First-principles data

At the DFT-r2SCAN level, Ga3AlP3Sb in P3m1 shows a lattice constant a of 3.965 Å and a lattice constant c of 26.23 Å. According to DFT-r2SCAN, calcium replacing tantalum in M'-type yttrium orthotantalate (1 in 4) has a lattice constant a of 5.234 Å, a lattice constant b of 5.453 Å, a lattice constant c of 5.355 Å, a mean distance from the doped site to its 6 nearest neighbours of 2.292 Å and a change in volume per atom of 3.372 %. At the DFT-PBEsol level, rhombohedral LaCuO3 shows a lattice constant a of 5.468 Å and a lattice constant c of 13.06 Å. In the lab, it shows a = 5.499, c = 13.217 Å (diffraction). According to DFT-r2SCAN, silicon replacing aluminum (site 2 of 5) in NbWAl10 in P312 (1 in 40) has a lattice constant a of 4.897 Å, a lattice constant c of 8.917 Å, a mean distance from the doped site to its 12 nearest neighbours of 2.776 Å and a change in volume per atom of -0.413 %. At the DFT-r2SCAN level, Li2AcBS4 in I-42m shows a lattice constant a of 6.360 Å and a lattice constant c of 7.507 Å. According to DFT-PBEsol, sulfur replacing oxygen (site 1 of 2) in Li2H4O2BrI in Pmm2 (1 in 8) has a lattice constant a of 4.356 Å, a lattice constant b of 6.245 Å, a lattice constant c of 5.354 Å, a mean distance from the doped site to its 2 nearest neighbours of 1.384 Å and a change in volume per atom of 6.359 %. At the DFT-r2SCAN level, Bi substituting for Be in zinc-blende BeSe in F-43m (1 in 27) shows a lattice constant a of 5.224 Å, a mean distance from the doped site to its 4 nearest neighbours of 2.725 Å and a change in volume per atom of 3.612 %. At the DFT-r2SCAN level, Ga7As6Sb in I-4m2 shows a lattice constant a of 4.060 Å and a lattice constant c of 40.05 Å.